Computed values

Within GW (G0W0 from PBEsol), GaAlO$_{3}$ (space group #155) is found to have a computed band gap of 6.33 eV. Measurements on GaAlO3 (alloy, R-3c) find a band gap of 6.45 eV (film, XPS energy-loss onset).